Cs2AgAs in Cmcm, no. 63 by DFT (r2SCAN) → a-axis lattice constant 11.18 angstrom, unit-cell edge length b 8.186 angstrom, unit-cell edge length c 6.465 angstrom, ρ_calc 5.036 g/cc, mean nearest-neighbour distance 3.154 angstrom, minimum distance from Ag to its nearest neighbors 2.541 angstrom
K2Li2ThO4 in C2/m, no. 12, (001) biaxial strain, ε = -2.25% by DFT (PBEsol) → a-axis lattice constant 11.96 angstrom, unit-cell edge length b 3.536 angstrom, unit-cell edge length c 8.810 angstrom, ρ_calc 4.683 g/cc, mean nearest-neighbour distance 2.179 angstrom, minimum distance from Li to its nearest neighbors 1.926 angstrom
TiPd7 in I4/mmm by DFT (r2SCAN) → a-axis lattice constant 3.902 angstrom, unit-cell edge length c 15.61 angstrom, ρ_calc 11.08 g/cc, mean nearest-neighbour distance 2.724 angstrom, minimum distance from Ti to its nearest neighbors 2.712 angstrom, longest Ti–neighbour distance in the first coordination sphere 2.759 angstrom
RbVOBr2Cl2 in C2, no. 5 by DFT (PBEsol) (remark: doubtful) → a-axis lattice constant 12.23 angstrom, unit-cell edge length b 4.614 angstrom
NiPTe in P3m1, no. 156 by r2SCAN+rVV10 → a-axis lattice constant 3.652 angstrom, unit-cell edge length c 4.691 angstrom, ρ_calc 6.658 g/cc, mean nearest-neighbour distance 2.368 angstrom
MnGa4 in Im-3m, no. 229 by DFT (r2SCAN) → a-axis lattice constant 5.572 angstrom, ρ_calc 6.410 g/cc, mean nearest-neighbour distance 2.413 angstrom, minimum distance from Mn to its nearest neighbors 2.413 angstrom, longest Mn–neighbour distance in the first coordination sphere 2.413 angstrom; vs experiment: a = 5.596 Å (cubic PtHg4 type, 300 K, powder X-ray diffraction)
BaAg2GeSSe3 in P1, no. 1, uniaxial [100] strain of +1% by hybrid DFT (HSE06) → a-axis lattice constant 6.561 angstrom, unit-cell edge length b 6.533 angstrom, unit-cell edge length c 6.559 angstrom, ρ_calc 5.412 g/cc, mean nearest-neighbour distance 2.500 angstrom, minimum distance from S to its nearest neighbors 2.225 angstrom
NiPtBr6 in R-3, no. 148 by DFT (r2SCAN) (remark: not the ground state) → a-axis lattice constant 6.335 angstrom, unit-cell edge length c 17.20 angstrom, ρ_calc 6.111 g/cc, mean nearest-neighbour distance 2.514 angstrom
Hf2PdAu3 in P4mm, no. 99 by DFT (r2SCAN) → a-axis lattice constant 3.523 angstrom, unit-cell edge length c 8.667 angstrom, ρ_calc 16.28 g/cc, mean nearest-neighbour distance 2.847 angstrom
Cu2SnS3 (dicopper tin trisulfide) in Imm2, no. 44, pressure: 6 GPa by DFT (r2SCAN) → a-axis lattice constant 3.793 angstrom, unit-cell edge length b 11.24 angstrom, unit-cell edge length c 5.254 angstrom, ρ_calc 5.070 g/cc, mean nearest-neighbour distance 2.263 angstrom, minimum distance from Cu to its nearest neighbors 2.236 angstrom; vs experiment: Cu2SnS3 (cubic, F-43m) at ambient pressure: density = 4.68 g/cm³ (directly measured)
full-Heusler ScCo2Sn, pressure: 20 GPa by DFT (r2SCAN) → a-axis lattice constant 5.957 angstrom, ρ_calc 8.845 g/cc, mean nearest-neighbour distance 2.580 angstrom, minimum distance from Sc to its nearest neighbors 2.580 angstrom, longest Sc–neighbour distance in the first coordination sphere 2.580 angstrom, ΔV/V -10.36 %; vs experiment: ScCo2Sn (Fm-3m) at ambient pressure: a = 6.19 Å (298 K)
loellingite iron diarsenide, pressure: 2 GPa by DFT (r2SCAN) → a-axis lattice constant 5.233 angstrom, unit-cell edge length b 5.939 angstrom, unit-cell edge length c 2.855 angstrom, ρ_calc 7.698 g/cc, mean nearest-neighbour distance 2.347 angstrom, minimum distance from Fe to its nearest neighbors 2.347 angstrom; vs experiment: FeAs2 (Pnnm): a = 5.268, b = 5.963, c = 2.901 Å (diffraction, on the paper's own axes); FeAs2 (loellingite, Pnnm) at ambient pressure: density = 7.4 g/cm³